Simulation summary

According to LAK, Sn₃WO₈ (No. 71) has a calculated Eg of 0.0 eV.
According to PBE+SOC, HfRuPtSi2 (I-4m2) has a calculated Eg of 0.0 eV.
At the HSE06@PBE level, α-beryllia shows a calculated Eg of 9.5 eV. In experiments on BeO (P63mc), the band gap is 10.6 eV.
At the TPSS level, alpha-quartz BeF2 (P3121) shows a calculated Eg of 9.3 eV.
At the PBEsol level, InAlPAs (P3m1) (+2.4% biaxial strain in the (0001) plane) shows a calculated Eg of 1.0 eV.
According to r2SCAN+D4, Ca₂PI (No. 166) has a calculated Eg of 2.0 eV.
At the PBEsol level, InAl₂P₂As (No. 119) (at the lattice parameters of InAl₂P₂Sb) shows a calculated Eg of 1.2 eV.
At the PBE level, cubic boron monoarsenide (No. 216) (at 12 GPa) shows a calculated Eg of 1.1 eV. In experiments on BAs (cubic (zinc blende), F-43m) at ambient pressure, the band gap is 1.82 eV (single crystal, 300 K, UV-visible absorption).
At the GW (G0W0 from PBEsol) level, zinc telluride (at 1 GPa) shows a calculated Eg of 2.3 eV. In the lab, ZnTe (F-43m) at ambient pressure shows a band gap of 2.26 eV (bulk).
At the mBJ level, antifluorite dipotassium selenide (at the lattice parameters of K₂S) shows a calculated Eg of 4.7 eV.
According to PBE0@PBE, spinel MgAl₂Se₄ has a calculated Eg of 3.2 eV.
At the HSE06@PBE level, GaAlN₂ (No. 166) shows a calculated Eg of 3.6 eV.